Compound; Symmetry; System; measured; Theory; Remark; Result
Mn2P2S3Se3; Cm, no. 8; -0.5% biaxial strain parallel to (001); -; LDA+U; -; magnetic moment per atom 0.0 Bohr magnetons per atom
NiCu4Al5; C2/m, no. 12; constrained to the AgCu4Al5 lattice; -; PBE; -; "mean nearest-neighbour distance 2.506 angstrom; average distance from the Ni site to its 10 nearest neighbors 2.572 angstrom"
TiTaW2Mo4; R-3m; -; -; EAM (force field); -; lowest zone-center optical phonon frequency (negative if imaginary) 109.8 cm^-1
Sc2Y3B3N8; Pm, no. 6; -; -; HSE06; -; calculated band gap E_g 1.6 eV
Cs2BaTiS4; P-3m1, no. 164; -; -; PBEsol; -; magnetic moment per atom 0.1 Bohr magnetons per atom
Ir2PtCuAl8; C222, no. 21; -; -; WC; -; density of states N(E) averaged over approximately E_F ± 0.4 eV 0.425 states/eV per atom
BaCaSn2O6; P4/mmm, no. 123; -; -; SevenNet-l3i5 (machine-learned potential); -; volume 14 Å^3/atom
Li3Zn; Fm-3m, no. 225; -; -; PW91; without LO-TO splitting; highest Γ-point phonon frequency 364 cm^-1
RuNiCuAl; P4mm, no. 99; uniaxially strained by -2% along [001]; -; r2SCAN; -; "density of states N(E) averaged over approximately E_F ± 0.2 eV 0.940 states/eV per atom; mean Fermi speed 2.705 10⁵ m/s"
Li2VNbO6; R3, no. 146; -; -; SevenNet-0 (machine-learned potential); -; volume 11 Å^3/atom
Sb2Se2Te; R-3m, no. 166; -; -; LDA; without LO-TO splitting; highest Γ-point phonon frequency 191 cm^-1
Au3Ag2In2Sn3; Pm, no. 6; -; -; r2SCAN; -; density of states N(E) averaged over approximately E_F ± 0.2 eV 0.380 states/eV per atom
ZrReS4; P-6m2, no. 187; -; -; PET-OMAD-S (machine-learned potential); doubtful: it includes the strain energy of another functional's geometry; enthalpy of formation -0.8 eV/atom
Cu2AgIn; F-43m, no. 216; -; -; LDA; -; "density of states N(E) averaged over approximately E_F ± 0.2 eV 0.265 states/eV per atom; mean Fermi speed 12.90 10⁵ m/s"
TiNb2CN2; P-3m1, no. 164; -; -; PBE; -; density of states N(E) averaged over approximately E_F ± 0.2 eV 0.421 states/eV per atom
orthorhombic W2C; -; -; -; r2SCAN; -; volume 12 Å^3/atom
rutile TiO2; P42/mnm; -3% biaxial strain in the (110) plane; unstrained TiO2 (P42/mnm): volume = 10.41 Å³/atom (diffraction); PBEsol; -; volume 10 Å^3/atom
1T-TiSe2; -; -; volume = 21.80 Å³/atom (diffraction); rev-vdW-DF2; -; volume 21 Å^3/atom
TaNiAl2; Fm-3m, no. 225; -; -; r2SCAN; -; lowest zone-center optical phonon frequency (negative if imaginary) 126.0 cm^-1
MnFeNi; P3m1, no. 156; -; -; MEAM (force field); -; "c44 43.63 GPa; VRH Poisson's ratio 0.349; polycrystalline longitudinal sound velocity 5.460 km s⁻¹; v_t (polycrystal) 2.631 km s⁻¹; Debye temperature from elastic constants 387.4 K"
PbSnHgS3; I4mm, no. 107; -; -; PBEsol; -; "lattice parameter a 4.084 angstrom; c 16.88 angstrom; mass density 7.345 g cm⁻³; mean nearest-neighbour distance 2.670 angstrom"
MgZn2O3; Cm; +1.2% biaxial strain in the (100) plane; -; PBEsol; -; volume 12 Å^3/atom
ZnO; F-43m, no. 216; -; "ZnO (P63mc): Debye temperature = 415 K; ZnO (zincite, P63mc): longitudinal speed of sound = 6.4 km/s, transverse speed of sound = 2.95 km/s"; MACE-MPA-0 (machine-learned potential); -; "polycrystalline longitudinal sound velocity 5.826 km s⁻¹; v_t (polycrystal) 2.759 km s⁻¹; Debye temperature from elastic constants 399.0 K"
Hf3Sn3N8; R-3m, no. 166; +1% biaxial strain parallel to (11-20); -; PBEsol; -; ε_⊥ (normal to the (11-20) plane) -0.648 %
Ba2SnGeS4; -; two-dimensional crystal; -; GLLB-SC; -; calculated band gap E_g 1.0 eV
ordered In0.75Ga0.25Sb; P-43m, no. 215; -; -; PBEsol; doubtful; "arithmetic mean of the Voigt and Reuss shear moduli 14.68 GPa; isotropic Young's modulus in the Voigt–Reuss–Hill (VRH) scheme 39.71 GPa; c11 60.82 GPa; c12 36.90 GPa; c44 16.84 GPa; VRH Poisson's ratio 0.352"
Y4ZnAs4O; P-43m; on the lattice of Y4ZnP4O; -; PBEsol; -; "mean nearest-neighbour distance 2.284 angstrom; first-shell ⟨d⟩ at the As site 2.348 angstrom"
LiPSe2; P4/mmm, no. 123; -; -; PBE; -; "v_t (polycrystal) 2.832 km s⁻¹; Debye temperature from elastic constants 355.8 K"
ordered Mg0.25Zn0.75O; Cm, no. 8; at a pressure of 2.5 GPa; -; PBEsol; -; volume 12 Å^3/atom
VCl3; -; sheet, on the lattice of CrCl3; -; PBE; -; "mean nearest-neighbour distance 2.379 angstrom; separation of the outermost nuclei along the surface normal 2.734 angstrom; average distance from the V site to its 6 nearest neighbors 2.379 angstrom"
hexagonal ZnTe; P6_3mc, no. 186; -; ZnTe (P63mc): band gap = 2.3 eV (nanostructure, micro-photoluminescence of single nanowires at room temperature); r2SCAN; -; calculated direct gap E_g,dir 1.830 eV
ordered PdGe0.5Si0.5; Pmc2_1, no. 26; -1.5% biaxial strain parallel to (001); -; PBEsol; -; volume 15 Å^3/atom